Simulation summary

According to DFT (PBEsol), Si$_{Ga}$ in rhombohedral GaCu$_2$RuSc$_4$ (R$\bar{3}$m) (site fraction 1/4) has an average DOS within approximately ±0.4 eV of the Fermi level of 0.608 states/eV per atom.
At the r2SCAN+rVV10 level, trigonal VInMgCl$_6$ (P312) shows an atomic volume of 23.8 A^3/atom.
At the r2SCAN meta-GGA level, tetragonal Co$_5$NbTi$_4$ (P4/mmm) shows a net magnetic moment μ of 0.55 μB/atom.
At the HSE06 hybrid DFT level, a freestanding sheet of SbS$_2$ (remark: doubtful: the cell's symmetry or starting geometry may have kept it from a lower structure) shows an ionization energy of 5.27 eV.
According to HSE06 hybrid DFT, a (100)-oriented tetragonal YLiS$_2$ surface (I4$_1$/amd) (film 10.8 angstroms in thickness) has a calculated minimum direct energy gap of 3.079 eV.
According to r2SCAN+rVV10, a (110)-oriented cubic CoSnGe surface (F$\bar{4}$3m) (film 10.4 angstroms in thickness) has a workfunction of 4.67 eV.
According to DFT (PBEsol), a (11$\bar{2}$0)-oriented rhombohedral RbCsHCl surface (R3m) (film 9.1 angstroms in thickness) has an ionization energy of 3.59 eV.
According to HSE06+SOC, Lu substituting for Ba in NiAs-type BaO (P63/mmc) (1 in 18) has a maximum local spin moment of 0.026 Bohr magnetons.
At the HSE06 hybrid DFT level, hexagonal Ag$_3$Pt$_2$Sc$_3$ (P$\bar{6}$2m) shows an average DOS within approximately ±0.4 eV of the Fermi level of 0.479 states/eV per atom, a G$_H$ of 38.45 GPa, a polycrystalline Young's modulus (Hill) of 102.2 GPa, an elastic stiffness constant C$_{11}$ of 158.0 GPa, an elastic stiffness constant C$_{12}$ of 83.72 GPa and an elastic stiffness constant C$_{13}$ of 74.56 GPa.
At the DFT (PBEsol) level, neutral Bi$_{Te}$ (site 2 of 2) in monoclinic BiAg$_5$Te$_6$ (C2/m) (36-atom simulation cell, with respect to the elemental phases) (remark: doubtful) shows an E$_{form}$ of 0.39 eV.
According to r2SCAN meta-GGA, a (100)-oriented orthorhombic CrV$_5$ surface (Cmmm) (film 10.4 angstroms in thickness) has a workfunction of 4.71 eV.
Experiment gives bulk ZnV2O6 (C2/m) a band gap of 2.09 eV (powder, diffuse reflectance). According to HSE06 hybrid DFT, the (110) surface of ZnV2O6 (Amm2) (3.7 Å film) has a calculated electronic band gap of 4.21 eV.